Calculations on Ga4Al3Sb7 in R3 with HSE06 yield a theoretical widest DOS gap near the Fermi level E_F of 1.337 eV and a theoretical HOMO-LUMO energy gap ΔE_HL of 1.337 eV.
Calculations on a P_Se center in YSeF in P6_3/mmc (substituted fraction x = 1/8) with LDA yield a theoretical widest DOS gap near the Fermi level E_F of 1.297 eV and a theoretical HOMO-LUMO energy gap ΔE_HL of 0.000 eV.
Calculations on a Va_Te⁰ center (next to 3 Cd and 1 Hg) in ordered Cd0.5Hg0.5S0.5Te0.5 in R3m (32-site supercell) with HSE06 yield a theoretical widest DOS gap near the Fermi level E_F of 0.432 eV and a theoretical HOMO-LUMO energy gap ΔE_HL of 0.432 eV.
Calculations on a Va_O⁰ center (2-fold site) in Sb3O4Cl in P2/c (32-site supercell) with RS-DDH yield a theoretical widest DOS gap near the Fermi level E_F of 3.215 eV and a theoretical HOMO-LUMO energy gap ΔE_HL of 3.215 eV.
Calculations on AuAgS4 in P2/c with r2SCANh yield a theoretical widest DOS gap near the Fermi level E_F of 1.066 eV and a theoretical HOMO-LUMO energy gap ΔE_HL of 1.066 eV.
With r²SCAN, we obtain for a Sb_Bi center in LuBiO3 in R3c (25% Sb-doped) a theoretical widest DOS gap near the Fermi level E_F of 3.338 eV and a theoretical HOMO-LUMO energy gap ΔE_HL of 3.338 eV.
With HSE06, we obtain for Sr2GdNbO6 in P2_1/c a theoretical widest DOS gap near the Fermi level E_F of 4.748 eV, a theoretical HOMO-LUMO energy gap ΔE_HL of 4.748 eV and a highest spin moment of any atom of 6.916 Bohr magnetons.
With r²SCAN, we obtain for Sb substituting for Se (next to 3 Cd and 1 Mg) in MgCd6ZnSe8 in P-42m (1 in 16) (remark: doubtful) a theoretical widest DOS gap near the Fermi level E_F of 0.754 eV.
With HISS, we obtain for CaMg2AsSb in P3m1 a theoretical widest DOS gap near the Fermi level E_F of 1.821 eV and a theoretical HOMO-LUMO energy gap ΔE_HL of 1.821 eV.
Calculations on a neutral Sn interstitial in Rb4Zn2PbSn in Amm2 (32-atom cell) with PBEsol yield a theoretical widest DOS gap near the Fermi level E_F of 0.232 eV and a theoretical HOMO-LUMO energy gap ΔE_HL of 0.232 eV.
With r²SCAN, we obtain for a Va_S⁰ center (site 2 of 4) in Ag2AlAsS4 in P1 (32-site supercell) a theoretical widest DOS gap near the Fermi level E_F of 1.427 eV and a theoretical HOMO-LUMO energy gap ΔE_HL of 1.427 eV.
Calculations on a Si_B center (site 2 of 2) in Al4B3As7 in Imm2 (substituted fraction x = 1/6) with HSE06 yield a theoretical widest DOS gap near the Fermi level E_F of 1.106 eV and a theoretical HOMO-LUMO energy gap ΔE_HL of 0.000 eV.
Calculations on a Ru_Ga center in zinc-blende GaN in F-43m (substituted fraction x = 1/16) with HSE06 (remark: doubtful) yield a theoretical widest DOS gap near the Fermi level E_F of 1.411 eV. Experimentally, undoped GaN (zincblende, F-43m) has a band gap of 3.23 eV (direct, modulated photoreflectance).
With HSE06, we obtain for a Cu_i⁰ center in ZrVSi2O7 in C2 (33-site supercell) a theoretical widest DOS gap near the Fermi level E_F of 1.500 eV, a theoretical HOMO-LUMO energy gap ΔE_HL of 1.002 eV, a total magnetization of the cell of 8 Bohr magnetons and a highest spin moment of any atom of 2.632 Bohr magnetons.
With DSH, we obtain for a Cu_i⁰ center in Cs2NaAsBr6 in Fm-3m (30-site supercell) (remark: doubtful) a theoretical widest DOS gap near the Fermi level E_F of 3.219 eV.
With HSE06, we obtain for ordered ZnTe0.4S0.2Se0.4 in P1 a theoretical widest DOS gap near the Fermi level E_F of 2.357 eV and a theoretical HOMO-LUMO energy gap ΔE_HL of 2.357 eV.
Calculations on Ga4Al3P4As3 in R3m with LDA yield a theoretical widest DOS gap near the Fermi level E_F of 1.128 eV and a theoretical HOMO-LUMO energy gap ΔE_HL of 1.128 eV.
Calculations on MgCd2HgTe4 in I-4 with LC-ωPBE yield a theoretical widest DOS gap near the Fermi level E_F of 6.040 eV and a theoretical HOMO-LUMO energy gap ΔE_HL of 6.040 eV.
With HSE06, we obtain for ordered Mg0.625Zn0.375O in R-3m a theoretical widest DOS gap near the Fermi level E_F of 3.828 eV and a theoretical HOMO-LUMO energy gap ΔE_HL of 3.828 eV.
Calculations on an Al_La⁰ center in La3VAlS7 in P6_3 (24-site supercell) with HSE06 (remark: not the ground state) yield a theoretical widest DOS gap near the Fermi level E_F of 1.637 eV, a theoretical HOMO-LUMO energy gap ΔE_HL of 1.637 eV, a total magnetization of the cell of 6 Bohr magnetons and a highest spin moment of any atom of 2.502 Bohr magnetons.
With B1WC, we obtain for an Ag_Mg center (site 2 of 2) in Mg2ZnWO6 in R3 (substituted fraction x = 1/8) a theoretical widest DOS gap near the Fermi level E_F of 2.509 eV, a theoretical HOMO-LUMO energy gap ΔE_HL of 0.000 eV, a total magnetization of the cell of 1 Bohr magnetons and a highest spin moment of any atom of 0.439 Bohr magnetons.
With PBEsol, we obtain for MgZnSSe in Pm a theoretical widest DOS gap near the Fermi level E_F of 1.851 eV and a theoretical HOMO-LUMO energy gap ΔE_HL of 1.851 eV.
With DD-RSH-CAM, we obtain for an O_i⁰ center in B-Ta2O5 (28-site supercell) a theoretical widest DOS gap near the Fermi level E_F of 5.203 eV and a theoretical HOMO-LUMO energy gap ΔE_HL of 5.203 eV. Experimentally, undoped Ta2O5 (phase not stated) has a band gap of 3.85 eV (crystalline).
Calculations on ZrCuSiAs-type LaZnAsO with LDA yield a theoretical widest DOS gap near the Fermi level E_F of 0.442 eV and a theoretical HOMO-LUMO energy gap ΔE_HL of 0.442 eV. Experiment gives it a band gap of 1.5 eV (tetragonal ZrCuSiAs-type, quoted from earlier work).